compound, space group, case, measured, theory, remark, result
hexagonal In₂GaAlO₆, #187, -1% (0001) biaxial strain, -, GGA-PBE, -, cell volume per atom 11.5 Å³ per atom
rhombohedral cobalt monoaluminide, #166, "+2% (0001) biaxial strain, out-of-plane dimension fixed", -, MACE-MPA-0 (machine-learned potential), -, energy relative to the unstrained structure 9.584 meV/atom; mean in-plane stress σ_∥ (positive = tensile) 5.930 GPa
rhombohedral Hg₄SnSeTe₄, #160, -, -, r²SCAN, doubtful, electronic density of states near the Fermi level (within about 0.2 eV) 0.324 states/eV per atom
trigonal ordered AlP₀.₅As₀.₅, #156, +3% (0001) biaxial strain, -, GFN1-xTB (tight binding), -, cell volume per atom 22.4 Å³ per atom
rhombohedral elemental magnesium, #166, -, Mg (P63/mmc): volume 23.79 Å³/atom (diffraction), MACE-MPA-0 (machine-learned potential), -, cell volume per atom 22.8 Å³ per atom
cubic Fe₅CdO₈, #216, P = 6 GPa, -, PET-OMat-S (machine-learned potential), -, cell volume per atom 11.5 Å³ per atom
orthorhombic Lu₃NbO₇, #63, -, -, revTPSS, doubtful, electron effective mass 1.65 mₑ
IrCu5, R-3m, -, -, rev-vdW-DF2, doubtful: it includes the strain energy of another functional's geometry, E_f 0.39 eV per atom
rhombohedral Cs₃RbLi₂In₂I₁₂, #160, -, -, rev-vdW-DF2, -, electron effective mass 0.41 mₑ
monoclinic ordered Ba₀.₅Sr₀.₅Ga₄, #12, uniaxial strain ε = +2% along [100], -, PET-MAD-S 1.6 (machine-learned potential), -, energy relative to the unstrained structure 2.071 meV/atom; uniaxial stress (tension positive) 1.490 GPa
rhombohedral magnesium germanium nitride, #160, +0.75% (0001) biaxial strain, "MgGeN2 (Pna21): band gap 4.28 eV (film, optical transmittance)", WC, doubtful: the gap is so narrow that the bands may be crossed or inverted, calculated bandgap energy 0.14 eV
RuCu3Al8, C222, -, -, DFT-LDA, -, calculated bandgap energy 0.00 eV
3C-carborundum, -, "+3% (111) biaxial strain, out-of-plane dimension fixed", -, Tersoff (force field), -, energy relative to the unstrained structure 32.22 meV/atom; mean in-plane stress σ_∥ (positive = tensile) 16.45 GPa
hexagonal germanium(II) telluride, #194, -, -, CHGNet 0.3.0 (machine-learned potential), -, E − E_rocksalt 25.30 meV/atom
trigonal SrGeCO, #156, -, -, GGA-PBE, -, cell volume per atom 19.8 Å³ per atom
orthorhombic ordered Mg₀.₂₅Zn₀.₇₅O, #25, -1% (001) biaxial strain, -, PET-OMat-S (machine-learned potential), without LO-TO splitting, maximum zone-center phonon frequency (no LO-TO splitting) 537 1/cm
cubic perovskite caesium lead chloride, -, "+1.6% (111) biaxial strain, out-of-plane dimension fixed", -, GLLB-SC, -, calculated bandgap energy 3.53 eV
Hg4STe3, Pmm2, -, -, Stillinger-Weber (force field), -, bulk modulus K 47 GPa
trigonal YScInN₃, #156, -1.5% (0001) biaxial strain, -, HSE, -, calculated bandgap energy 2.12 eV
Bi₂Te₂Se, -, nanosheet, -, PBE+D3, without LO-TO splitting, maximum zone-center phonon frequency (no LO-TO splitting) 155 1/cm
tetragonal SrCaTi₂O₆, #121, P = 2 GPa, -, DFT-LDA, -, cell volume per atom 11.0 Å³ per atom
cubic lanthanum pyrosilicate, #227, -, -, r²SCAN+rVV10, without LO-TO splitting, maximum zone-center phonon frequency (no LO-TO splitting) 684 1/cm
tetragonal WV₂MoO₁₀, #81, uniaxial strain ε = -1% along [100], -, r²SCAN, -, cell volume per atom 13.3 Å³ per atom
NaLaZr2O6, Imm2, -, -, GGA-PBEsol, -, E_f -3.28 eV per atom